{"compound": "P2Se3", "space_group": "P-3m1", "method": "r2SCAN+rVV10", "cell volume per atom [A^3/atom]": 21.1}
{"compound": "Ag2LiAsSe4", "space_group": "I-4", "method": "DFT-r2SCAN", "cell volume per atom [A^3/atom]": 25.2}
{"compound": "Ta2W2Mo", "space_group": "I4mm", "method": "optB86b-vdW", "cell volume per atom [A^3/atom]": 16.5}
{"compound": "TeSe2", "space_group": "C2/m", "system": "under uniaxial strain of -1% in the [001] direction", "method": "optPBE-vdW", "cell volume per atom [A^3/atom]": 29.3}
{"compound": "Mg3V2O8", "space_group": "Cmce", "method": "DFT-HSE06", "cell volume per atom [A^3/atom]": 11.0}
{"compound": "ordered Mo0.25W0.75", "space_group": "Immm", "system": "under biaxial strain of +1% in the (010) plane", "method": "DFT-r2SCAN", "cell volume per atom [A^3/atom]": 16.0}
{"compound": "HfTaTi2N4", "space_group": "Cmmm", "method": "PET-OMAD-S (machine-learned potential)", "cell volume per atom [A^3/atom]": 10.2}
{"compound": "RbOsF6", "space_group": "R-3m", "method": "DFT-r2SCAN", "cell volume per atom [A^3/atom]": 16.5}
{"compound": "B20 RuSi", "system": "under uniaxial strain of +1% in the [110] direction", "method": "SOGGA11", "cell volume per atom [A^3/atom]": 13.6}
{"compound": "Fr2KLaI6", "space_group": "Fm-3m", "method": "DFT-r2SCAN", "cell volume per atom [A^3/atom]": 54.6}
{"compound": "Pb4S2SeTe", "space_group": "P4mm", "system": "under uniaxial strain of +1.5% in the [100] direction", "method": "DFT-r2SCAN", "cell volume per atom [A^3/atom]": 30.1}
{"compound": "paramontroseite VO2", "space_group": "Pnma", "method": "HISS", "cell volume per atom [A^3/atom]": 10.7, "lab value": "volume = 11.21 Å³/atom (diffraction)"}
{"compound": "BaZnGa2Ge", "space_group": "I-4m2", "method": "DFT-r2SCAN", "cell volume per atom [A^3/atom]": 22.2}
{"compound": "SrRhSn", "space_group": "P4/nmm", "method": "HISS", "cell volume per atom [A^3/atom]": 25.6}
{"compound": "rhombohedral Sb2Te3", "space_group": "R-3m", "system": "under uniaxial strain of +0.8% in the [1-100] direction", "method": "DFT (LDA)", "cell volume per atom [A^3/atom]": 31.4, "lab value": "unstrained Sb2Te3 (R-3m): volume = 31.97 Å³/atom (302 K, diffraction)"}
{"compound": "CsRbAu2O4", "space_group": "Amm2", "method": "DFT-r2SCAN", "cell volume per atom [A^3/atom]": 23.3}
{"compound": "scheelite-type ZrGeO4", "system": "under 5 GPa", "method": "rigid-ion Morse (force field)", "cell volume per atom [A^3/atom]": 10.3, "lab value": "ZrGeO4 (I41/a) at ambient pressure: volume = 10.41 Å³/atom (diffraction)"}
{"compound": "Ti2VCN2", "space_group": "I4/mmm", "method": "DFT (LDA)", "cell volume per atom [A^3/atom]": 8.9}
{"compound": "YMn2Ga2C", "space_group": "P4/mmm", "method": "HISS", "cell volume per atom [A^3/atom]": 15.6}
{"compound": "BaIrF6", "space_group": "R-3m", "method": "DFT-r2SCAN", "cell volume per atom [A^3/atom]": 14.7, "lab value": "BaIrF6 (R-3): volume = 14.38 Å³/atom (293 K, diffraction)"}
{"compound": "KAuC2", "space_group": "P42/mmc", "method": "TPSS", "cell volume per atom [A^3/atom]": 26.7}
{"compound": "WIr2Rh", "space_group": "Cmcm", "method": "BEEF-vdW", "cell volume per atom [A^3/atom]": 14.7}
{"compound": "Mg2SiO4", "space_group": "Fd-3m", "method": "PET-MAD-S 1.6 (machine-learned potential)", "cell volume per atom [A^3/atom]": 9.4, "lab value": "volume = 9.36 Å³/atom (diffraction)"}
{"compound": "Nb2Mo2CN3", "space_group": "P2/m", "method": "SevenNet-0 (machine-learned potential)", "cell volume per atom [A^3/atom]": 10.8}